DFT results

As measured, Se (P21/c) has a volume of 30.13 Å³/atom (diffraction).
Q: What does r²SCAN give for Se (Pm-3m, #221)?
A: The volume is 22.2 Å³ per atom.

Task: estimate the MACE-MPA-0 (machine-learned potential) result for Hf<sub>3</sub>Ge<sub>3</sub>N<sub>8</sub> (Imm2, #44).
Answer: formation energy -0.72 eV per atom

Q: What does r²SCAN give for MoReS2Te2 (Imm2)?
A: The lattice constant a is 7.036 Å, the lattice constant b is 7.364 Å and the lattice constant c is 10.28 Å.

In the lab, PdSe2 (puckered pentagonal layered, Pbca) shows a work function of 4.88 eV (film, 20 layers, Kelvin probe force microscopy).
Q: What does GGA-PBE give for the (111) surface of PdSe2 (Pa-3) (11.0 Å film)?
A: The work function is 5.40 eV.

Task: estimate the LDA result for a free-standing 2D crystal of cadmium nickel titanium telluride CdNiTiTe<sub>4</sub> (R3m, #160) (1-layer).
Answer: density of states within about 0.2 eV of the Fermi level 0.760 states/eV per atom

Q: What does LDA give for a free-standing 2D crystal of BN (Fmm2, #42) (2 ML)?
A: The ionization energy is 6.05 eV.

Task: estimate the PBEsol+D3(BJ) result for Ca<sub>3</sub>AsPO<sub>8</sub> (R3m, #160).
Answer: calculated band gap 4.25 eV

Q: What does GGA-PBEsol give for PbCdSSe(11-20) (R3m, #160) (d<sub>slab</sub> = 8.1 Å)?
A: The calculated band gap is 1.47 eV.

Q: What does GGA-PBEsol give for ZrNb<sub>3</sub>C<sub>2</sub>N<sub>2</sub>(11-20) (P3m1, #156) (d<sub>slab</sub> = 7.7 Å)?
A: The surface energy is 3.23 J/m².

Task: estimate the GGA-PBE result for a neutral H interstitial (H<sub>i</sub>) in indium gallium aluminum nitride In<sub>2</sub>GaAl<sub>3</sub>N<sub>6</sub> (P3m1, #156) (calculated in a cell of 36 atoms).
Answer: largest shift of a host atom 0.260 Å

Q: What does HSE06@PBE give for a free-standing 2D crystal of WSeTe (P6<sub>3</sub>mc, #186) (1-layer) (remark: doubtful)?
A: The electron affinity is 3.52 eV.

As measured, SnSe (Pnma) has a smallest direct gap of 1.07 eV (orthorhombic (GeS-type, Pnma), single crystal, 20 K, photoreflectance).
Q: What does HSE06@PBE give for α-SnSe (Pnma, #62)?
A: The calculated smallest direct gap is 1.148 eV.

Q: What does optB88-vdW give for a free-standing 2D crystal of WMoSe<sub>3</sub>Te (Pmc2<sub>1</sub>, #26) (2 ML) (remark: doubtful)?
A: The ionization energy is 5.41 eV.

Experimentally, bulk TiSi (Pnma) has a band gap of 0 eV (metallic, no gap).
Q: What does revPBE give for the (010) surface of TiSi (Cmmm) (12.5 Å film)?
A: The calculated band gap is 0.00 eV.

Task: estimate the GGA-PBEsol result for the (100) surface plane of tungsten ruthenium nitride WRuN (P4/nmm, #129) (d<sub>slab</sub> = 7.0 Å).
Answer: density of states within about 0.2 eV of the Fermi level 0.665 states/eV per atom

Q: What does HSE06@PBE give for Zr substituting for Hf (Zr<sub>Hf</sub>) (site 1 of 2) in Hf<sub>2</sub>Si<sub>3</sub>C<sub>5</sub> (P3m1, #156) (1/8 substitution)?
A: The calculated widest gap near the Fermi level is 1.997 eV and the calculated gap between filled and empty levels is 1.997 eV.